With DFT (LDA), we obtain for As4CdZn5 [P-42m] (remark: doubtful) a mean density of states in a window of roughly ±0.2 eV centred on EF of 0.182 states/eV per atom.

With PBE+D3(BJ), we obtain for gallium monochloride [R-3m] a density ρ of 3.505 g/cm3, an average nearest-neighbor distance of 2.638 Å, an a-axis length of 3.903 Å, a c lattice constant of 22.66 Å and a ⟨dNN⟩ (Ga site, 3-fold coordination) of 2.638 Å.

Experimentally, ZnTe (F-43m) has a shear modulus of 23 GPa (polycrystal, 298 K), a Young's modulus of 60 GPa (polycrystal, 298 K) and a Poisson's ratio of 0.3 (isotropic average of measured elastic constants). With MACE-MPA-0 (machine-learned potential), we obtain for rock-salt zinc telluride a modulus of rigidity (Hill average) of 22.20 GPa, a Young's modulus E in the Hill approximation of 57.58 GPa, an elastic stiffness constant C11 of 80.14 GPa, an elastic stiffness constant C12 of 30.82 GPa, an elastic stiffness constant C44 of 20.69 GPa and a Poisson's ratio (Voigt–Reuss–Hill average) of 0.297.

Calculations on Sr2ZrSnO6 [Pmm2] (at 6 GPa) with DFT-PBEsol yield an a-axis length of 4.063 Å, a b-axis lattice constant of 8.063 Å, a c lattice constant of 4.065 Å, a density ρ of 6.000 g/cm3, an average nearest-neighbor distance of 2.176 Å and a ⟨dNN⟩ (Sn site, 6-fold coordination) of 2.020 Å.